Simulation summary

[DFT-PBE] wurtzite magnesium telluride, (11-20)-oriented surface, 9.2 Å thick film: electron affinity = 3.2 eV
[HSEsol] wurtzite BP [P63mc], (11-20) surface, 6.3 Å film: electron affinity = 4.1 eV
[DFT-PBE] 2H-carborundum, (10-10)-oriented surface, H-terminated 8.0 Å slab: electron affinity = 2.0 eV
[DFT-PBEsol] CdHgSeTe [R3m, No. 160], (11-20)-oriented surface, 4.5 Å thick film: electron affinity = 3.9 eV
[RPBE+D3] Bi2Sb2Se3Te3, sheet: electron affinity = 4.5 eV
[DFT-HSE06] boron monoarsenide [P63/mmc, No. 194], sheet, 2 monolayers: electron affinity = 4.6 eV
[DFT-r2SCAN] zinc-blende aluminium nitride, (110)-oriented surface, 7.8 Å thick film: electron affinity = 2.8 eV; vs expt.: AlN (wurtzite, P63mc): electron affinity 1.9 eV (298 K)
[DFT-PBE] ferroelectric LiNbO3 [R3c], (11-20) surface, 10.4 Å film: electron affinity = 3.5 eV; vs expt.: LiNbO3 (R3c): electron affinity 1.5 eV
[DFT-PBE] CaMg2Sb2 [P-3m1, No. 164], (0001)-oriented surface, 7.6 Å thick film: electron affinity = 2.6 eV
[DFT-PBE] AlGaN2 [P-4m2], (100) surface, 4.7 Å film: electron affinity = 3.9 eV
[PBE+D3] germanium(IV) selenide [Fdd2, No. 43], (010)-oriented surface, 21.3 Å thick film: electron affinity = 4.3 eV
[WC] zinc-blende SiGe [F-43m], (110) surface, 11.9 Å film, hydrogen-capped: electron affinity = 3.5 eV
[HSE06@PBE] rock-salt strontium monoxide, (001)-oriented surface, 7.8 Å thick film: electron affinity = 1.1 eV; vs expt.: SrO (Fm-3m): electron affinity 1 eV
[DFT-PBE] WMoO6 [Pm, No. 6], sheet, 2 monolayers (remark: doubtful): electron affinity = 7.0 eV
[DFT-PBEsol] stishovite (silicon(IV) oxide) [P42/mnm, No. 136], (110)-oriented surface, 14.8 Å thick film: electron affinity = 4.0 eV; vs expt.: SiO2 (amorphous): electron affinity 0.9 eV (300 K, approximate)
[DFT-r2SCAN] Hf2TeSeS2, sheet: electron affinity = 4.9 eV
[DFT-PBE] In2TeS, sheet: electron affinity = 3.7 eV
[PBEsol+D3] In4Se3S [Cm, No. 8], sheet, 1L nanosheet (remark: doubtful): electron affinity = 4.4 eV
[DFT-r2SCAN] Ge4SSe3 [Pmc21, No. 26], sheet, 1L nanosheet: electron affinity = 3.3 eV
[DFT-PBEsol] Al3P2As [Imm2, No. 44], (010)-oriented surface, 11.7 Å thick film: electron affinity = 4.5 eV
[HSE06@PBE] HfZrS4 [I-4m2, No. 119], (100)-oriented surface, 5.1 Å thick film: electron affinity = 4.5 eV
[DFT (LDA)] SnGeSb4Se8 [Cm, No. 8], sheet, 1L nanosheet (remark: doubtful): electron affinity = 5.0 eV
[DFT (LDA)] germanium(II) telluride, (11-20) film, approximately 10 Å thick, with Pb on the outermost Ge sites: electron affinity = 4.1 eV
[HSE06@PBE] Pt4O4SeS3 [P3m1], sheet, 1 layer (remark: doubtful): electron affinity = 4.1 eV
[rev-vdW-DF2] SnSi2Ge3 [P3m1], (11-20) surface, 8.1 Å film, hydrogen-capped: electron affinity = 3.5 eV
[DFT-PBEsol] diamond cubic Si [Fd-3m], (110) surface, 17.4 Å film, hydrogen-capped: electron affinity = 3.9 eV
[rSCAN] Ga2AlAs2Sb [P3m1, No. 156], (11-20)-oriented surface, 10.4 Å thick film: electron affinity = 4.2 eV
[PBE0@PBE] SnSiO4 [C2221, No. 20], (110)-oriented surface, 5.1 Å thick film: electron affinity = 4.8 eV
[DFT (LDA)] boron nitride, sheet: electron affinity = 1.6 eV
[optB88-vdW] HfSSe [C2/m, No. 12], sheet, 2 monolayers: electron affinity = 5.3 eV
[DFT-PBE] GeBi2Se2Te2, neutral missing Te atom (6-fold site) in a sheet, 28-atom supercell (remark: doubtful): electron affinity = 4.9 eV
[WC] WZ indium monoarsenide, (10-10)-oriented surface, 11.2 Å thick film: electron affinity = 4.2 eV; vs expt.: InAs (F-43m): electron affinity 4.9 eV